Within rev-vdW-DF2, CoMnV2O7 (C2) is found to have an average DOS within approximately ±0.4 eV of the Fermi level of 0.479 states/eV per atom, a spin polarization near the Fermi level of -40.16 % and a maximum local spin moment of 4.041 μ_B.
Within GGA-PBEsol, monoclinic NbHfN2 (Cm, no. 8) is found to have an average DOS within approximately ±0.4 eV of the Fermi level of 0.336 states/eV per atom.
monoclinic AlBAs2 (Cm, no. 8) was studied in GGA-PBEsol, where its average DOS within approximately ±0.4 eV of the Fermi level equals 0.156 states/eV per atom.
W3ZrS4Te4 (P3m1) was studied in PBE+D3(BJ), where its average DOS within approximately ±0.4 eV of the Fermi level equals 0.286 states/eV per atom.
orthorhombic Fe2CaTe4 (Imma, no. 74) was studied in AM05, where its average DOS within approximately ±0.4 eV of the Fermi level equals 1.179 states/eV per atom and its maximum local spin moment equals 2.081 μ_B.
Within GGA-PBEsol, orthorhombic TaZrHf2O8 (Pmm2, no. 25) (remark: doubtful) is found to have an average DOS within approximately ±0.4 eV of the Fermi level of 0.290 states/eV per atom.
WTaS2Te2 (Pm) was studied in PBE+D3(BJ), where its average DOS within approximately ±0.4 eV of the Fermi level equals 0.391 states/eV per atom.
Ti4NiP (P4/mcc) (+1.5% biaxial strain in the (100) plane) was studied in GGA-PBE, where its average DOS within approximately ±0.4 eV of the Fermi level equals 1.044 states/eV per atom.
Within r2SCAN meta-GGA, orthorhombic NiPtGe (Pmn2_1, no. 31) is found to have an average DOS within approximately ±0.4 eV of the Fermi level of 0.240 states/eV per atom.
Within GGA-PBE, monoclinic W2Nb5TiC4 (Pm, no. 6) (under uniaxial strain of +0.8% in the [001] direction) is found to have an average DOS within approximately ±0.4 eV of the Fermi level of 0.431 states/eV per atom.
Within GGA-PBE, RuCo2Ni2Si10 (R-3m) is found to have an average DOS within approximately ±0.4 eV of the Fermi level of 0.272 states/eV per atom.
tetragonal TaZr2HfO8 (P-4m2, no. 115) ((100) in-plane biaxial strain of -2%) was studied in DFT-LDA (remark: doubtful), where its average DOS within approximately ±0.4 eV of the Fermi level equals 0.296 states/eV per atom.
orthorhombic ordered WGe0.25Si1.75 (Amm2, no. 38) (at a pressure of 4 GPa) was studied in r2SCAN meta-GGA, where its average DOS within approximately ±0.4 eV of the Fermi level equals 0.101 states/eV per atom.
trigonal NbNaO2 (P-3m1, no. 164) was studied in revPBE, where its average DOS within approximately ±0.4 eV of the Fermi level equals 0.459 states/eV per atom.
Within GGA-PBE, orthorhombic ordered Ta0.5Nb0.5N (Amm2, no. 38) (under uniaxial strain of +0.5% in the [100] direction) is found to have an average DOS within approximately ±0.4 eV of the Fermi level of 0.183 states/eV per atom, a ΔE vs. the undeformed cell of 0.400 meV/atom and a uniaxial stress σ (positive in tension) of 2.794 GPa.
Within rSCAN, trigonal CrMo7N8 (P3m1, no. 156) is found to have an average DOS within approximately ±0.4 eV of the Fermi level of 0.396 states/eV per atom.
Within r2SCAN meta-GGA, L10 FePt (at a pressure of 1.5 GPa) is found to have an average DOS within approximately ±0.4 eV of the Fermi level of 0.690 states/eV per atom and a maximum local spin moment of 3.240 μ_B. Measurements on FePt (P4/mmm) find an ordered moment of 2.8 μB (for Fe, by neutron diffraction, on a bulk sample).
cubic Ru2Zn3 (P4_132, no. 213) was studied in GGA-PBEsol, where its average DOS within approximately ±0.4 eV of the Fermi level equals 0.472 states/eV per atom.
Within GGA-PBE, orthorhombic ordered NiP0.5As0.5 (Amm2, no. 38) is found to have an average DOS within approximately ±0.4 eV of the Fermi level of 0.535 states/eV per atom.
Within vdW-DF-C09, hexagonal ordered W0.5Mo0.5N (P-6m2, no. 187) ((0001) in-plane biaxial strain of -2.4%) is found to have an average DOS within approximately ±0.4 eV of the Fermi level of 0.469 states/eV per atom.
Co2Zn11 (I-43m) was studied in GGA-PBEsol (remark: doubtful), where its average DOS within approximately ±0.4 eV of the Fermi level equals 0.413 states/eV per atom.
Within GGA-PBEsol, tetragonal KB12Si (P4/mmm, no. 123) is found to have an average DOS within approximately ±0.4 eV of the Fermi level of 0.130 states/eV per atom.
Within GGA-PBE, monoclinic NiPdRu6Si4 (Pm, no. 6) (-2.25% (001) biaxial strain, out-of-plane dimension fixed) is found to have an average DOS within approximately ±0.4 eV of the Fermi level of 0.767 states/eV per atom, a ΔE vs. the undeformed cell of 22.43 meV/atom and an average in-plane stress (tensile positive) of -12.68 GPa.
Co3PdB2 (Fmm2) (spins alternating (100) planes) was studied in GGA-PBE, where its average DOS within approximately ±0.4 eV of the Fermi level equals 1.200 states/eV per atom and its maximum local spin moment equals 0.823 μ_B.
Within r2SCAN meta-GGA, Co2Ge (Pnma) is found to have an average DOS within approximately ±0.4 eV of the Fermi level of 0.691 states/eV per atom, a spin polarization near the Fermi level of -40.38 % and a maximum local spin moment of 1.125 μ_B.
Within GGA-PBEsol, monoclinic RuTiO4 (P2_1/c, no. 14) is found to have an average DOS within approximately ±0.4 eV of the Fermi level of 0.648 states/eV per atom, a spin polarization near the Fermi level of -12.45 % and a maximum local spin moment of 0.318 μ_B.
trigonal ReMoW2S8 (P3m1, no. 156) was studied in DFT-LDA, where its average DOS within approximately ±0.4 eV of the Fermi level equals 0.293 states/eV per atom.
hexagonal Mo3NbSe8 (P-6m2, no. 187) was studied in GFN1-xTB (tight binding) (remark: doubtful: it relaxed to a cell whose proportions differ from the given one's by over 8%), where its average DOS within approximately ±0.4 eV of the Fermi level equals 0.285 states/eV per atom.
monoclinic ordered Hf0.5Zr0.5NbO4 (Pm, no. 6) was studied in GGA-PBE (remark: doubtful), where its average DOS within approximately ±0.4 eV of the Fermi level equals 0.447 states/eV per atom.
tetragonal Nb2ZnSe6 (P4_2/mnm, no. 136) (at a pressure of 4 GPa) was studied in GGA-PBEsol, where its average DOS within approximately ±0.4 eV of the Fermi level equals 0.489 states/eV per atom.
Within PBE+D3(BJ), trigonal ordered TiPtS0.5Se3.5 (P3m1, no. 156) is found to have an average DOS within approximately ±0.4 eV of the Fermi level of 0.329 states/eV per atom.
Within GGA-PBEsol, IrPtCu9Al (Imm2) is found to have an average DOS within approximately ±0.4 eV of the Fermi level of 0.384 states/eV per atom.